Simulation summary

barium manganese phosphide (BaMn2P2) (space group #139) was studied in B3LYP, where its E_form equals -1.05 eV atom⁻¹.

Within DFT-PBEsol, cesium yttrium cadmium selenide (CsYCdSe3) (space group #63) is found to have a calculated band-gap energy of 2.08 eV. Measurements on it find an optical gap of 2.54 eV (for light along the 11.1 Å axis, at an unstated temperature, by optical absorption, on a single crystal).

terbium scandate (TbScO3) (space group #62) was studied in r²SCANh (remark: 4f levels left out), where its calculated band-gap energy equals 6.05 eV. Experimentally, TbScO3 (Pnma) has an optical gap of 5.61 eV (extrapolated as a direct edge, at an unstated temperature, by spectroscopic ellipsometry, on a film).

triclinic copper tungstate was studied in revPBE (remark: it relaxed far from the starting structure), where its volume equals 13.2 Å³/atom. Experimentally, it has a volume of 11.02 Å³/atom (diffraction).

Within DFT (LDA), RbCaF3 (space group Pm-3m) is found to have a modulus of elasticity in shear (isotropic) of 31.4 GPa, a Young's modulus (isotropic average) of 81.0 GPa, a ν (polycrystalline) of 0.288, a C11 of 142 GPa, a C12 of 24.7 GPa and a C13 of 24.7 GPa. Measurements on it find a shear modulus of 27.28 GPa (cubic perovskite, 298 K, Hill average of measured single-crystal elastic constants, ultrasonic pulse) and a Poisson's ratio of 0.27 (perovskite, 298 K, Hill average of measured single-crystal constants, ultrasonic pulse).

Within r²SCAN+D3, sodium vanadium oxide (NaV2O4) (space group #15) is found to have a total magnetic moment per atom of 0.43 μB/atom.

chalcopyrite AgGaS2 (space group I-42d) (on the r2SCAN structure) was studied in r²SCANh, where its calculated band-gap energy equals 2.22 eV. In the lab, it shows a band gap of 2.55 eV (chalcopyrite).

Within HSE06+D3, pyrochlore ytterbium titanate is found to have a unit-cell edge length a of 9.927 angstrom. As measured, it has a = 10.091 Å (diffraction).